Simulation summary

DFT-PBEsol predicts that the neutral point defect $\mathrm{Si_{i}}$ in chalcopyrite MgSiAs$_2$ [I$\bar{4}$2d] (32-atom simulation cell, with respect to the elemental phases) has a defect formation enthalpy ΔH$_f$ of 2.67 eV.
DFT-HSE06 gives the (11-20) surface of InGa2AlSb4 [R3m] (11.0 Å film) a calculated band-gap energy of 1.08 eV.
DFT-PBEsol gives the (11$\bar{2}$0) facet of Ta$_2$CN [P3m1] (6.5 Å thick) an electron work function of 4.03 eV.
DFT-PBEsol predicts that the (010) facet of ReSb$_4$ (rhenium antimonide) [P$\bar{1}$] (6.5 Å thick) has an electron work function of 4.28 eV.
DFT-PBEsol predicts that the point defect $\mathrm{Ge_{Ga}}$ in CuPt-ordered Ga$_{0.5}$Al$_{0.5}$As (1 out of 7) has an energy of substitution of 1.35 eV.
Experimentally, NbN (phase not stated) has a work function of 3.92 eV. DFT-PBEsol predicts that the (11$\bar{2}$0) facet of anti-NiAs-type NbN (10.4 Å thick) has an electron work function of 3.92 eV.
DFT-PBE predicts that the (10$\bar{1}$0) facet of W-Cu compound WCu$_5$ [P6$_3$22] (7.8 Å thick) has a DOS within ~0.2 eV of E$_F$ of 0.858 states/eV per atom.
DFT-PBE predicts that the (10$\bar{1}$0) facet of wurtzite AlP (13.5 Å thick) has a mean nearest-neighbour distance of 2.346 angstrom, a film thickness t from the outermost nuclear positions of 11.62 angstrom and a shortest nearest-neighbor distance of 2.262 angstrom.
DFT-PBEsol predicts that Ni substituting for Li (site 1 of 2) in Li2TaNbO6 [R3] (1 in 8) has a total magnetization of the cell of 1.001 μ_B and a largest atomic spin magnetic moment of 1.072 μ_B.
DFT-PBE predicts that the (010) surface of HfZrO4 [P21/m] (3.6 Å film) (remark: doubtful: it includes the strain energy of another functional's geometry) has a surface formation energy of 0.80 J/m^2.
WC predicts that P substituting for B in Ni2B [I4/mcm] (1 in 8) has a DOS within ~0.4 eV of E$_F$ of 0.644 states/eV per atom.
Experimentally, GeFe2O4 (Fd-3m) has a volume of 10.63 Å³/atom (diffraction). CHGNet 0.3.0 (machine-learned potential) gives GeFe2O4 [Fd-3m] a volume per atom of 11.1 Å³/atom.